Q: What does r2SCAN give for Mg2Zn2S3Se (Cm) (superlattice with a 4 + 4 repeat)?
A: The effective mass of electrons is 0.23 mₑ.

Task: estimate the SevenNet-l3i5 (machine-learned potential) result for In6PNAs4 (Pmm2) (superlattice with a 2 + 2 repeat).
Answer: ΔH_f -0.12 eV atom⁻¹

Task: estimate the SevenNet-l3i5 (machine-learned potential) result for ZnInPS (R3m).
Answer: ΔH_f -0.46 eV atom⁻¹

Measurements on LaAlO3 (R-3c) find a volume of 11.05 Å³/atom (diffraction).
Task: estimate the SevenNet-0 (machine-learned potential) result for rhombohedral perovskite LAO.
Answer: V/N 11.1 A^3/atom

Task: estimate the PBEsol result for Cs2PtC2 (P-3m1) (remark: doubtful).
Answer: hole effective mass (harmonic mean over directions) 0.358 mₑ

Task: estimate the PBEsol result for Ba2TaSnO6 (P4/mmm) (superlattice with a 1 + 1 repeat).
Answer: V/N 14.4 A^3/atom

Q: What does PET-MAD-S 1.6+D3(BJ) (machine-learned potential) give for Sc2GaN3 (Immm)?
A: The V/N is 10.6 A^3/atom.

Task: estimate the PBE+D3(BJ) result for a freestanding sheet of tungsten disulfide (WS2) (2L, θ = 180°, S atop S).
Answer: ionization energy 5.47 eV

Task: estimate the HSEsol result for a sheet of SnZnTe2 (remark: doubtful).
Answer: ionization energy 6.16 eV

Q: What does PBE give for ZrNbC2 (P4/mmm)?
A: The ΔH_f is -0.76 eV atom⁻¹.

Task: estimate the r2SCAN+D3(BJ)+SOC result for a freestanding sheet of platinum disulfide (PtS2) (bilayer, one layer rotated by 180°, S over deeper-lying S).
Answer: adhesion energy between the two layers 0.376 J/m^2

Task: estimate the r2SCAN result for MnFeCoNi (Pmmn) (superlattice with a 1 + 1 repeat) (remark: doubtful: it includes the strain energy of another functional's geometry).
Answer: ΔH_f -0.03 eV atom⁻¹

Task: estimate the PBE+D3(BJ) result for a sheet of ScSbSe2Te (two layers, parallel, Te over Se) (remark: doubtful: the gap is so narrow that the bands may be crossed or inverted).
Answer: calculated electronic band gap 0.02 eV

Q: What does PBE give for In2Al2SbAs2P (Pmm2) (3 + 3 superlattice) (remark: doubtful: the gap is so narrow that the bands may be inverted)?
A: The effective mass of electrons is 0.05 mₑ.

Task: estimate the PBE+D3(BJ) result for a freestanding sheet of hafnium diselenide (HfSe2) (parallel bilayer, Se-on-Se stacking).
Answer: unit-cell edge length a 3.632 angstrom, average nearest-neighbor distance ⟨d_NN⟩ 2.691 angstrom, out-of-plane distance between the outermost atoms 10.34 angstrom and center-to-center interlayer distance 6.967 angstrom

Task: estimate the HSE06 result for a freestanding sheet of bismuth(III) selenide (Bi2Se3) (two stacked monolayers, same orientation, selenium above deeper-lying selenium).
Answer: E_vac − E_CBM 4.96 eV

Task: estimate the PET-OMAD-S (machine-learned potential) result for AgAlSeS (P-4) (2 + 2 superlattice).
Answer: V/N 22.3 A^3/atom

Task: estimate the PBE+D3 result for a freestanding sheet of indium monoselenide (InSe) (parallel bilayer, Se-on-Se stacking).
Answer: E_vac − E_CBM 4.59 eV

Task: estimate the r2SCAN result for ZrSnSe4 (P3m1).
Answer: calculated electronic band gap 0.60 eV

Q: What does LDA (VWN) give for a freestanding sheet of molybdenum ditelluride (MoTe2) (bilayer, 180° twist, Te above a hollow site)?
A: The calculated minimum direct band gap is 1.082 eV.

Q: What does PET-MAD-S 1.6 (machine-learned potential) give for Hf3ZrSiCN2 (P1) (superlattice with a 2 + 2 repeat)?
A: The ΔH_f is -1.26 eV atom⁻¹.

Q: What does PET-OMat-S (machine-learned potential) give for CoNiCu (Imm2)?
A: The V/N is 11.1 A^3/atom.

Q: What does PBE+D3(BJ) give for NbSSe (Cm)?
A: The ΔH_f is -1.01 eV atom⁻¹.

Q: What does PBEsol give for CoPtNi (Imm2)?
A: The total magnetic moment per atom is 0.94 μB per atom.